{"formula": "MgZnO2", "sg": "R-3m", "case": "-1.5% biaxial strain in the (0001) plane", "xc": "PBE", "remark": "without LO-TO splitting", "highest optical phonon frequency at Γ [1/cm]": 534}
{"formula": "indium nitride", "xc": "RPBE", "remark": "without LO-TO splitting", "highest optical phonon frequency at Γ [1/cm]": 530, "experiment": "InN (F-43m): highest zone-centre phonon = 457 cm⁻¹ (film, Raman scattering)"}
{"formula": "ordered W0.5Mo0.5O3", "sg": "P4/mmm, No. 123", "xc": "PET-OMAD-S (machine-learned potential)", "remark": "without LO-TO splitting", "highest optical phonon frequency at Γ [1/cm]": 934}
{"formula": "ordered Ta0.5Nb0.5C", "sg": "P4/mmm, No. 123", "xc": "PBE", "remark": "without LO-TO splitting", "highest optical phonon frequency at Γ [1/cm]": 599}